DFT results

## Ag3Au4Pd, thin film exposing the (100) face, about 10 Å thick ({110} on the underlying tetragonal axes), with Cd for the outermost Ag
DFT-r2SCAN results
work function: 4.56 eV

## Na2AgTlF6 (R3), neutral Tl interstitial, 30-atom cell, from the pure elements
r2SCAN+D3(BJ)-ATM results
defect formation energy: 0.38 eV

## ilmenite-type ZnSiO3 (R-3)
DFT-r2SCAN results
volume: 9.0 Å³ per atom
lab value: ZnSiO3 (C2/c): volume = 11.05 Å³/atom (diffraction)

## HfAg2BaSe4 (I222, No. 23), (001) surface, 8.5 Å film
DFT-r2SCAN results
electron affinity: 3.69 eV